Calculated properties

crystal, symmetry, case, theory, remark, result, experiment
2H-SnS₂, -, -, r²SCAN+D3(BJ), -, volume 23.0 Å³ per atom, -
cubic NbAs, Fm-3m, -, PET-OMAD-S (machine-learned potential), -, volume 17.9 Å³ per atom, NbAs (I41md): volume 17.39 Å³/atom (diffraction)
monoclinic TaNbP₂, Pc, -, PBEsol, -, energy of formation -1.06 eV per atom, -
ScAl3N4, P3m1, on the lattice of GaAl3N4, r2SCAN, -, hole mass (harmonic mean over directions) 1.256 m_e, -
CuAlCr4S8, F-43m, +1% biaxial strain in the (111) plane, PBE, -, "largest spin moment on one atom 2.910 μB; energy relative to the unstrained cell 1.696 meV/atom; mean in-plane stress, positive in tension 1.652 GPa", "unstrained CuAlCr4S8 (F-43m): ordered moment 2.2 μB (for Cr, 2 K, powder neutron diffraction)"
hexagonal SiGe, P6₃/mmc, -, rVV10, doubtful: it includes the strain energy of another functional's geometry, energy of formation 0.43 eV per atom, -
orthorhombic Ga₅P₂As₃, Imm2, +2% uniaxial strain along [010], GFN1-xTB (tight binding), -, "energy relative to the unstrained cell 2.504 meV/atom; uniaxial stress, positive in tension 1.694 GPa", -
orthorhombic ZrSiO₄, Cmmm, -, r2SCAN, -, volume 10.3 Å³ per atom, ZrSiO4 (I41/amd): volume 10.90 Å³/atom (diffraction)